Calculated properties

[PBEsol] monoclinic sodium peroxide (NaO) (space group C2/m, monoclinic): average volume per atom = 13.7 Å³/atom [observed: NaO (P-62m): volume = 12.40 Å³/atom (diffraction)]
[PBEsol] monoclinic zirconium disilicide (ZrSi₂) (space group P2₁/m, monoclinic): average volume per atom = 16.3 Å³/atom [observed: ZrSi2 (Cmcm): volume = 16.71 Å³/atom (diffraction)]
[PET-MAD-S 1.6 (machine-learned potential)] triclinic Ag₃Hg₂In₃Te₆Se₂ (space group P1, triclinic): average volume per atom = 32.8 Å³/atom
[PET-OMAD-S (machine-learned potential)] monoclinic Pd₈AgGa₂ (space group C2/m, monoclinic): average volume per atom = 14.6 Å³/atom
[SevenNet-l3i5 (machine-learned potential)] monoclinic Ag₅Cu₃ (space group C2/m, monoclinic): average volume per atom = 15.8 Å³/atom
[rVV10] trigonal Ag₂HfCl₆ (space group P-31m, trigonal): average volume per atom = 25.6 Å³/atom
[PET-OMat-S (machine-learned potential)] orthorhombic CrNi₃Mo₄B₄ (space group Aem2, orthorhombic): average volume per atom = 10.7 Å³/atom
[r²SCAN+D3(BJ)-ATM] orthorhombic BeCd₂O₃ (space group Cmc2₁, orthorhombic): average volume per atom = 12.0 Å³/atom
[r2SCAN] monoclinic Ba₄Co₃NiGa₈ (space group Cm, monoclinic): average volume per atom = 21.7 Å³/atom
[AM05] InAlSe2 (space group Pmn21): average volume per atom = 24.8 Å³/atom
[r²SCAN+D3(BJ)] HfZr3Sn2S4Se8 (space group Cm): average volume per atom = 24.6 Å³/atom
[PBEsol] rhombohedral Au₆Zn₈Ga (space group R-3, rhombohedral): average volume per atom = 17.0 Å³/atom
[PET-MAD-S 1.6 (machine-learned potential)] Rb2Na2Pb4SbAs3 (space group Cm): average volume per atom = 33.0 Å³/atom
[r2SCAN] chalcopyrite zinc germanium arsenide: average volume per atom = 22.5 Å³/atom [observed: volume = 22.40 Å³/atom (diffraction)]
[MACE-MPA-0 (machine-learned potential)] ZrCoNi5Si6 (space group Cmm2): average volume per atom = 12.2 Å³/atom
[r2SCAN] tetragonal HfTiAu₁₀Zn₈ (space group I4/mmm, tetragonal): average volume per atom = 16.1 Å³/atom
[GAM] tetragonal ordered MgS₀.₅Se₀.₅ (space group I-42d, tetragonal): average volume per atom = 25.1 Å³/atom
[r2SCAN] Ir5RhSn8 (space group P1): average volume per atom = 20.1 Å³/atom
[PBEsol] trigonal HfPd₂O₆ (space group P-31m, trigonal): average volume per atom = 11.0 Å³/atom
[r2SCAN] cubic WRu₁₂ (space group Im-3, cubic): average volume per atom = 14.2 Å³/atom
[SevenNet-l3i5 (machine-learned potential)] NiInSn (space group F-43m): average volume per atom = 20.3 Å³/atom
[PBEsol] monoclinic Na₅InS₄ (space group P2₁/m, monoclinic): average volume per atom = 23.0 Å³/atom
[rVV10] monoclinic TaSnSe₄ (space group C2/m, monoclinic): average volume per atom = 25.8 Å³/atom
[r2SCAN] Ba4Sr3MgSi4 (space group Pm): average volume per atom = 34.1 Å³/atom
[PET-OMAD-S (machine-learned potential)] monoclinic Mg₂AlNb₆C₃ (space group Cm, monoclinic): average volume per atom = 15.1 Å³/atom
[PBEsol] tetragonal AuCuAg₂ (space group P4/mmm, tetragonal): average volume per atom = 15.5 Å³/atom
[r2SCAN] Pb4Sn2Mg2Te3S5 (space group P1): average volume per atom = 29.1 Å³/atom
[PET-MAD-S 1.6+D3(BJ) (machine-learned potential)] monoclinic Hf₂ZrPt₂Se₁₀ (space group Cm, monoclinic): average volume per atom = 23.9 Å³/atom
[PBEsol] InAg6Al (space group P4/mmm): average volume per atom = 17.0 Å³/atom
[r2SCAN] monoclinic Co₄Pt₅Cu (space group Cm, monoclinic): average volume per atom = 13.4 Å³/atom
[HSE06+D3] monoclinic BiAs₂SbSe₂Te₄ (space group Pm, monoclinic): average volume per atom = 29.1 Å³/atom
[HSE06] zircon-type scandium arsenate: average volume per atom = 11.6 Å³/atom